crystal, symmetry, case, method, remark, result, observed
Ba3Mo2O9, R-3c, -, HSE06, -, E_form -2.57 eV/atom, -
(01-12) rhombohedral F6 Nb1 Tl1 surface, R-3, -, r2SCAN+rVV10, -, electron affinity χ from a semilocal functional 4.14 eV; ionisation potential from a semi-local functional 8.62 eV, -
trigonal S3 Ta2 Te1, P3m1, -, r2SCAN, -, volume per atom 22.4 Å³/atom, -
LuYIr8B8, P-4m2, -, r2SCAN, -, ρ_calc 14.68 g/cm3; energy relative to competing phases 63 meV atom⁻¹; cohesive energy 6.93 eV/atom; DOS at EF 0.37 per eV per atom, -
Cu2CdGeSe2S2, C2, -, r2SCAN, -, net spin moment 0.00 Bohr magnetons per atom, -
Ba2Nb5O9, P4/mmm, interstitial Cl, r2SCAN, "with one O atom pushed out of its site, with the framework broken", binding energy Eb of one inserted Cl atom -1.20 eV, -
MoP2, Cmc21, -, r2SCAN, -, incompressibility 182 GPa, bulk modulus 238 GPa (equation-of-state fit to compression data)
Zn2SnSiN4, Pmn21, In on Sn's site, "r2SCAN, against HSE06's band edges", -, "acceptor ionisation energy (EA − EV) 0.48 eV; deepest defect energy level (above the VBM or below the CBM, whichever is closer) 0.48 eV", -
PmAg4Cd, F-43m, (311) surface, r2SCAN, -, surface energy per unit area 1.07 J/m², -
monoclinic Be1 Nb2 Si1, P21/m, -, r2SCAN, -, net spin moment 0.00 Bohr magnetons per atom, -
hexagonal B4 Ta1 V1, P6/mmm, -, r2SCAN+rVV10, -, largest atom-resolved magnetic moment 0.57 Bohr magnetons; μ_0M_s 0.00 T; absolute DOS spin polarization at EF 0.00 %; FM stabilisation energy against the most favourable competing order -5 meV per magnetic atom, -
Mg7In5, C2/m, -, r2SCAN, -, net spin moment 0.00 Bohr magnetons per atom, -